[LDA] Pb4SSe2Te (space group P4/mmm), +1% biaxial strain in the (001) plane, other dimensions held: lowest ω_opt(Γ) (< 0 if imaginary) = -63.84 cm-1
[PBEsol] Al3As4Ga2Sb (space group R3m): c33 = 133.2 GPa, c44 = 32.57 GPa, Poisson's ratio (Voigt–Reuss–Hill average) = 0.260, theoretical Vickers hardness (Hv, empirical model) = 5.661 GPa, longitudinal acoustic velocity (polycrystalline average) = 5.101 km/s, speed of sound (shear waves, polycrystal) = 2.904 km/s
[r2SCAN] B1 scandium monoselenide, +0.75% biaxial strain in the (110) plane: cell volume per atom = 20.5 Å³/atom [experimental value: unstrained ScSe (Fm-3m): volume 20.09 Å³/atom (diffraction)]
[HISS] Cu2SeSnTe3Zn (space group Cm): cell volume per atom = 27.2 Å³/atom
[rSCAN] BaLaO6SrTa (space group R3) (remark: doubtful: it includes the strain energy of another functional's geometry): ΔH_mix relative to Ba2LaTaO6 (R-3) and Sr2LaTaO6 (R-3) = 5.645 meV per atom
[SevenNet-0 (machine-learned potential)] AlHfPd5 (space group P4/mmm): lowest ω_opt(Γ) (< 0 if imaginary) = 83.93 cm-1
[SevenNet-l3i5+D3(BJ) (machine-learned potential)] As2BeK3Rb (space group R3m): c44 = 5.46 GPa, Poisson's ratio (Voigt–Reuss–Hill average) = 0.290, longitudinal acoustic velocity (polycrystalline average) = 3.353 km/s, speed of sound (shear waves, polycrystal) = 1.825 km/s, ΘD (elastic) = 185.9 K
[PET-MAD-S 1.6 (machine-learned potential)] ZrCuSiAs-type AsLaOZn: cell volume per atom = 19.0 Å³/atom
[HSE06] AlCsSe3 (space group Cc), +1.6% biaxial strain in the (001) plane (remark: doubtful: two programs disagree under PBEsol): cell volume per atom = 35.8 Å³/atom
[PET-MAD-S 1.6 (machine-learned potential)] As2Ga6InN5 (space group R3m): formation energy = -0.33 eV/atom
[r2SCAN] C5Hf3NV3 (space group P4/mmm): mass per unit volume = 9.713 g/cm3, mean nearest-neighbour (NN) spacing = 2.168 Å, unit-cell parameter a = 3.154 Å, c-axis lattice parameter = 13.11 Å, mean distance between the hafnium site and the 6 closest atoms = 2.215 Å
[evGW@r2SCAN] MgTe3Zn2 (space group P31m): calculated minimum direct band gap = 2.850 eV
[PBEsol] Ge3RhSr (space group I4mm), at 2.5 GPa (remark: without LO-TO splitting): highest phonon wavenumber at q = 0 (without LO–TO splitting) = 258 cm-1
[SevenNet-0 (machine-learned potential)] IrNbTa2 (space group Fm-3m): cell volume per atom = 17.0 Å³/atom
[r2SCAN] La6SbAs3Se2 (space group C2), on the lattice of Y6SbAs3Se2 (remark: without LO-TO splitting): highest phonon wavenumber at q = 0 (without LO–TO splitting) = 231 cm-1
[r2SCAN] BaO8P2Si (space group C2/m), at 1.5 GPa: lowest ω_opt(Γ) (< 0 if imaginary) = 91.20 cm-1, relative permittivity εr (electronic contribution, averaged over directions) = 2.746, static refractive index n(0) averaged over directions = 1.657
[RPA@r2SCAN] cadmium oxide (CdO) (space group Pm-3m): energy difference ΔE with respect to the wurtzite phase = 347.0 meV per atom
[PET-OMat-S (machine-learned potential)] AgAl2AuO4 (space group P-6m2), +3% uniaxial strain along [0001]: total energy per atom referenced to zero strain = 12.66 meV per atom, uniaxial stress (tension positive) = 11.41 GPa
[TM] BiCl6Cu2K (space group R-3): formation energy = -0.98 eV/atom
[PBEsol+DMFT] In2RhZn (space group P4/mmm): max. long-lived d moment (PM state) = 0.049 Bohr magnetons, maximum short-time (τ = 0) d-shell moment = 1.115 Bohr magnetons, quasiparticle mass enhancement = 1.055
[rMS-RPBEl] AsGa4NP2 (space group R3m): cell volume per atom = 19.0 Å³/atom
[r2SCAN] B4Ni (space group R-3m), +1% biaxial strain in the (0001) plane: unit-cell parameter a = 2.932 Å, c-axis lattice parameter = 14.86 Å, mass per unit volume = 4.588 g/cm3, mean nearest-neighbour (NN) spacing = 1.753 Å, shortest bond length from B to its first coordination sphere = 1.678 Å, longest B bond length in the first coordination shell = 2.090 Å
[PBEsol] Ti2AgZn (space group I4/mmm) (remark: without LO-TO splitting): highest phonon wavenumber at q = 0 (without LO–TO splitting) = 276 cm-1
[PBEsol] AgMo4 (space group I4/m) (remark: without LO-TO splitting): highest phonon wavenumber at q = 0 (without LO–TO splitting) = 228 cm-1